Simulation summary

ZnMgTe₂ (Pmn2₁); DFT-LDA; calculated band gap: 1.8 eV
Ba2CrNbO6 (Fm-3m); r²SCAN+SOC (remark: not the ground state); net magnetization: 0.3 μB/atom
Ca2Cd2AsS2Cl (Imm2); r²SCAN+D3(BJ)-ATM (remark: doubtful); directional harmonic mean hole mass ⟨1/mh*⟩⁻¹: 1.089 m_e
SnTi₂O₆ (P3̄1m); r2SCAN meta-GGA; directional harmonic mean hole mass ⟨1/mh*⟩⁻¹: 1.366 m_e
SnGe (F4̄3m); r²SCAN+D3(BJ); density of electronic states g(E) within roughly 0.2 eV on either side of the Fermi level: 0.014 states/eV per atom
Mo₃Ti₅ (Pmm2); PET-OMat-S (machine-learned potential); formation energy per atom: -0.1 eV atom⁻¹
gamma-Si₃N₄ (Fd3̄m), shear strain of +5.4% between the [001] and [110] directions; r²SCAN+D3(BJ); calculated band gap: 3.3 eV; vs experiment: unstrained Si3N4 (cubic spinel, Fd-3m): band gap = 4.8 eV (powder, soft X-ray absorption and emission spectroscopy)
NaBaHgSb (F-43m); mTASK; directional harmonic mean hole mass ⟨1/mh*⟩⁻¹: 0.472 m_e
ZnLiKTe₂ (P3m1); SevenNet-l3i5 (machine-learned potential); elastic stiffness constant C44: 9.53 GPa; ν_VRH: 0.299; longitudinal sound velocity vl (polycrystalline): 3.043 km s⁻¹; polycrystalline transverse sound velocity: 1.628 km s⁻¹; Debye temperature derived from elastic moduli: 173.5 K
CsSbS2 (R3m); DFT (PBEsol) (remark: doubtful); average high-frequency dielectric constant: 8.879; directionally averaged long-wavelength refractive index: 2.980
RhZrTi₄ (P4/mmm); DFT (PBEsol); bulk modulus: 131 GPa
Mg₄Rb₂KCsAs₄ (I4mm); r2SCAN meta-GGA; formation energy per atom: -0.8 eV atom⁻¹
IrZrGe (P6̄m2); HSE06 hybrid DFT; calculated band gap: 0.0 eV; vs experiment: IrZrGe (Pnma): band gap = 0 eV (a metal, no gap)
Cd₂Be₂STe₃ (Pmm2), at the lattice parameters of Be₂Hg₂STe₃; HSE06 hybrid DFT (remark: without LO-TO splitting); top zone-centre optical mode: 498 cm^-1
RuW₂Ti₂ (I4/mmm); DFT (PBEsol); frequency of the lowest Γ-point optical mode (negative values denote imaginary frequencies): 114.5 cm^-1
Ta₂Si (I4/mcm), under biaxial strain of +1.2% in the (110) plane; r2SCAN meta-GGA (remark: without LO-TO splitting); top zone-centre optical mode: 423 cm^-1
VHf₃N (Pm3̄m); HSE06 hybrid DFT; calculated band gap: 0.0 eV
YInSc₂N₄ (Cmmm); HSE06 hybrid DFT; calculated band gap: 1.8 eV
Sr2H3Br (P-3m1); r2SCAN meta-GGA (remark: without LO-TO splitting); top zone-centre optical mode: 1015 cm^-1
NiZrO3 (R-3); DFT (PBEsol); max. atomic spin moment ms: 1.559 Bohr magnetons
SnIn₂AgSr (I4mm); r²SCAN+rVV10; density of electronic states g(E) within roughly 0.2 eV on either side of the Fermi level: 0.211 states/eV per atom
δ-SnAu (P6₃/mmc), under biaxial strain of -1.2% in the (0001) plane; r²SCAN+D3(BJ); volume: 22 A^3/atom; vs experiment: unstrained SnAu (P63/mmc): volume = 22.35 Å³/atom (diffraction)
InPtCa₂ (P4/mmm); PET-MAD-S 1.6 (machine-learned potential); formation energy per atom: -0.8 eV atom⁻¹
W (Im3̄m), under uniaxial strain of +1.5% in the [110] direction; r2SCAN meta-GGA; density of electronic states g(E) within roughly 0.2 eV on either side of the Fermi level: 0.401 states/eV per atom; Fermi-surface average of vF: 8.476 10⁵ m/s; direction-averaged ωp: 7.442 eV; direction-averaged ρλ: 8.950 10⁻¹⁶ Ω m²; strain energy: 3.785 meV per atom; stress along the uniaxial loading direction (positive for tension): 5.246 GPa; vs experiment: W (Im-3m): product of resistivity and mean free path = 10.1 10⁻¹⁶ Ω m² (film, by Fuchs' model, Fuchs-Sondheimer fit of resistivity against thickness); unstrained W (Im-3m): plasma energy = 7 eV (infrared surface-wave interferometry)
Al₄Rh₃Cu (Pmmm); OFR2; volume: 13 A^3/atom
Hg₄CdMg₂Te₇ (R3m); HSE12s; calculated band gap: 0.7 eV
ScNi4Ag (F-43m); OFR2; density of electronic states g(E) within roughly 0.2 eV on either side of the Fermi level: 1.065 states/eV per atom
Mo₇Ta (I4/mmm); EAM (force field); GH: 116.6 GPa; polycrystalline Young's modulus (Hill): 304.1 GPa; elastic stiffness constant C11: 412.6 GPa; elastic stiffness constant C12: 191.4 GPa; elastic stiffness constant C13: 174.2 GPa; elastic stiffness constant C33: 422.9 GPa
HfRu₂Ge₂ (I4/mmm); r2SCAN meta-GGA; density of electronic states g(E) within roughly 0.2 eV on either side of the Fermi level: 0.312 states/eV per atom
SbLaO₃ (R3m); HSE06 hybrid DFT; calculated band gap: 4.8 eV
Zr₂BiKO₆ (P4mm), at the lattice parameters of KBiTi₂O₆; HSE06 hybrid DFT (remark: doubtful: it relaxed to a cell whose proportions differ from the given one's by over 8%); calculated band gap: 4.2 eV
Pb3Nb2O8 (R-3m); HSE06 hybrid DFT; ρ: 7.308 g/cm³; average nearest-neighbor distance: 1.982 Å; unit-cell edge length a: 6.061 Å; c-axis lattice parameter: 20.04 Å; average distance from the Pb site to its first coordination shell: 2.539 Å